Compound  Symmetry  Theory  Site magnetic moment (max.) [μ_B]  Volume magnetization μ0M [T]  Energy by which FM order is favored over the best competing order [meV per magnetic atom]  expt.
TiVF₆  P312  HSE06  2.24  0.35  1  -
FeF3  Immm  r2SCAN+U  3.83  0.00  -10  FeF3 (Fd-3m): ordered moment 3.32 μB (for Fe, by neutron scattering); FeF3 (R-3c): saturation magnetisation 0.004 T (300 K, weak net moment of antiferromagnet)